Calculated properties

LuPt2Si2 [I4/mmm] by r²SCAN => volume 17 Å³ per atom [measured: volume = 16.67 Å³/atom (diffraction)]
negatively charged NV center with a back tin atom in cubic SiC strained by (0%, 0%, +1%) at ¹³C and ²⁹Si abundances of 2.1% and 2.2% by our DFT code (PBE, 216 sites) and PyCCE => contact coupling a of ¹³C at C1 74.3 MHz, nuclear memories per centre 0.462, Ramsey time T2* 0.904 µs, Hahn-echo time T2 1.57 ms
MgAl2Te4 [R-3m] by rev-vdW-DF2 => net magnetic moment 0.0 μB per atom
hexagonal AcCuSn [P6₃/mmc] by r²SCAN => formation energy -0.6 eV per atom
C11b molybdenum digermanide, (103) slab by GGA-PBE => work function 4.4 eV
monazite-type lanthanum orthoarsenate by HSE => computed least direct gap 6.52 eV
0.072% Ta-doped Cu with 120 nm grains and Σ5(100) twist GBs by VASP (PBEsol) with Borisov's relation => activation energy of the metal in the covered boundary 1.09 eV, solute left in the grains 0.020 at%, segregation energy -0.607 eV, log10 of the lifetime in hours 4.09
tetragonal LaCo₂GeSi [I4mm] by r²SCAN => computed band gap 0.0 eV
InP:Ca ([Ca] = 1.5×10¹⁴ cm⁻³, ε = +0.6%) by VASP (PBEsol) => binding energy 25.7 meV, rms radius 3.82 nm, freeze-out temperature 43.7 K
tetragonal LuAcPt [P4/nmm] by r2SCAN+rVV10 => formation energy -0.9 eV per atom
Tl3SeBr [Pnma] by r²SCAN => net magnetic moment 0.0 μB per atom
WS2, doped with 10^19.5 cm⁻³ Nb, grown at 1000 °C with anion share 0.3 and 10^−3.5 bar of hydrogen, annealed at 425 °C by VASP (PBEsol) (remark: hydrogen from H2 or its compound with the anion, whichever gives it the lower chemical potential) => log10 of the holes per cm³ 18.99, supersaturation -0.651 eV
orthorhombic ScOF (scandium oxide fluoride) [Fddd] by r²SCAN => net magnetic moment 0.0 μB per atom
rhombohedral Rb₄Bi₅Te₁₀ [R3̄m], (0001) slab by r²SCAN => surface energy 0.1 J/m²
rhombohedral Li₂Nb₈Rh₇Pt₂ [R3̄m], (0001) slab by r2SCAN+rVV10 => surface energy 1.7 J/m²
gallium-doped GeO₂ with a dopant concentration of 10^16 cm⁻³, grown at 1300 °C and anion share 1 by VASP (PBEsol with hybrid band edges) => acceptor level 0.178 eV